{"formula": "monoclinic samarium oxide", "xc": "r²SCANh", "D_calc [g/cc]": 7.78, "formation energy ΔE_cp relative to the most competing phases [meV atom⁻¹]": 15, "experiment": "density = 7.74 g/cm³ (B, monoclinic)"}
{"formula": "zinc telluride (ZnTe)", "sg": "R-3, #148", "case": "start: HSE06", "xc": "G₀W₀@HSE06", "smallest direct quasiparticle gap from G0W0 on top of HSE06 [eV]": 3.26, "G0W0 offset of the lowest direct gap above the band gap (HSE06 starting point) [eV]": 0.05, "experiment": "ZnTe (F-43m): band gap = 2.39 eV (2 K)"}
{"formula": "Mg2Be(CN2)3", "sg": "Pc, #7", "xc": "r²SCAN+rVV10", "heat of formation [eV per atom]": -0.69}
{"formula": "Gd3TiO6", "sg": "I-4m2", "xc": "r²SCAN+U", "theoretical direct gap E_g^dir [eV]": 0.63}
{"formula": "Al3CO2", "sg": "P3", "case": "no spin", "xc": "r²SCAN+rVV10", "heat of formation [eV per atom]": -1.83}
{"formula": "Al2AsP", "sg": "P-4m2, #115", "xc": "r²SCAN", "bulk modulus B [GPa]": 83}
{"formula": "Ba3WInP4", "sg": "P212121", "xc": "r²SCAN", "heat of formation [eV per atom]": -0.85}
{"formula": "Ga2Sn2O5", "sg": "P2/c, #13", "xc": "r²SCAN+rVV10", "heat of formation [eV per atom]": -1.80}
{"formula": "LaNi2Au3Sb4", "sg": "Pc, #7", "xc": "r²SCAN+rVV10", "D_calc [g/cc]": 10.48, "formation energy ΔE_cp relative to the most competing phases [meV atom⁻¹]": 72, "DOS at E_F [per eV per atom]": 0.37}
{"formula": "Y2Ti2Si3", "sg": "P2_1/c, #14", "xc": "r²SCAN", "V/N [A^3/atom]": 19.2}
{"formula": "Sr3GaO2", "sg": "C2/m, #12", "xc": "r²SCAN", "heat of formation [eV per atom]": -2.10}
{"formula": "LaPtNbO6", "sg": "Pna21", "xc": "r²SCAN", "D_calc [g/cc]": 7.47, "formation energy ΔE_cp relative to the most competing phases [meV atom⁻¹]": 48, "cohesion energy [eV per atom]": 6.12}